Crystal & Space group & Case & Theory & Remark & Result & experiment \\
\hline
ordered Ge$_{0.6}$Si$_{0.4}$ & R$\bar{3}$m, rhombohedral & +4.5% (0001) biaxial strain & DFT (PBEsol) & - & cell volume per atom 23 Å³ per atom & - \\
Ba1 Cr1 F6 & R$\bar{3}$m, rhombohedral & - & r²SCAN+SOC & - & D(E) averaged from about 0.2 eV below to about 0.2 eV above E$_{F}$ 0.631 states/eV per atom; largest on-site spin moment 1.999 μB; maximum absolute m$_{orb}$ over all atomic sites 0.155 μB & - \\
Be3 S2 Se2 Zn1 & R3m, rhombohedral & - & B1WC & - & computed minimum vertical band gap 3.737 eV & - \\
Ca2ZnNi2 & Immm & +1.6% biaxial strain in the (100) plane & HSE06 hybrid DFT & - & frequency of the lowest Γ-point optical mode (negative values denote imaginary frequencies) 91.25 cm^-1 & - \\
Ge9 Pb1 & R3m, rhombohedral & - & r2SCAN meta-GGA & - & ρ 5.817 g/cm^3; ⟨d$_{NN}$⟩ 2.482 Å; unit-cell parameter a 4.100 Å; lattice constant c 50.65 Å; mean bond length between the Pb site and its 4 nearest neighbours 2.657 Å & - \\
Ge2 W1 Zr1 & P$\bar{6}$m2, hexagonal & with the lattice vectors of WTiGe$_{2}$ & HSE06 hybrid DFT & - & average Fermi velocity 5.281 10⁵ m/s & - \\
ThSi2-type YSi2 & I41/amd & -1.5% biaxial strain in the (110) plane & DFT (PBEsol) & without LO-TO splitting & highest-frequency Γ mode without LO–TO splitting 461 cm^-1 & - \\
potassium dichloroiodate (KICl$_{2}$) & P6$_{3}$/mmc, hexagonal & - & DFT (PBEsol) & - & total (electronic + ionic) dielectric constant 6 & - \\
A15 V$_{3}$Ir & - & +1.2% (111) biaxial strain & mTASK & - & D(E) averaged from about 0.2 eV below to about 0.2 eV above E$_{F}$ 0.411 states/eV per atom & - \\
α-Bi$_{2}$SeO$_{5}$ & Aem2, orthorhombic & under uniaxial strain of +0.8% in the [001] direction & HSE12+SOC & - & computed minimum vertical band gap 4.126 eV & - \\
potassium sodium niobate (KNaNb$_{2}$O$_{6}$) & Pm, monoclinic & -2.25% (001) biaxial strain & r²SCAN+D3(BJ) & - & ⟨ε$_{∞}$⟩ 4.688; static refractive index n(0) averaged over directions 2.165 & Na0.5K0.5NbO3 (alloy, Amm2): refractive index = 2.23 (film, at 670 nm, along c, 298 K, approximate value, waveguide refractometry); unstrained KNaNb2O6 (alloy, Amm2): electronic permittivity = 4.8 (99% dense, 295 K, oscillator fit to infrared reflectivity and THz spectra) \\
Al3NPAs & Imm2 & -3% biaxial strain in the (001) plane, other dimensions held & HSE06 hybrid DFT & - & computed minimum vertical band gap 0.992 eV & - \\
Cu3 In2 O6 Sc1 & P$\bar{3}$m1, trigonal & - & rev-vdW-DF2 & doubtful: it includes the strain energy of another functional's geometry & E$_{f}$ -1.7 eV/atom & - \\
Ag2CaSnCl6 & R3 & - & PBE0 & - & computed electronic band gap 5.1 eV & - \\
antiperovskite AuCa₃N & - & under uniaxial strain of +2.4% in the [001] direction & optB88-vdW & - & cell volume per atom 22 Å³ per atom & unstrained AuCa3N (Pm-3m): volume = 22.42 Å³/atom (diffraction) \\
Ag1 Co2 Ni3 & P4/mmm, tetragonal & +1.5% (001) biaxial strain & SevenNet-0 (machine-learned potential) & - & cell volume per atom 12 Å³ per atom & - \\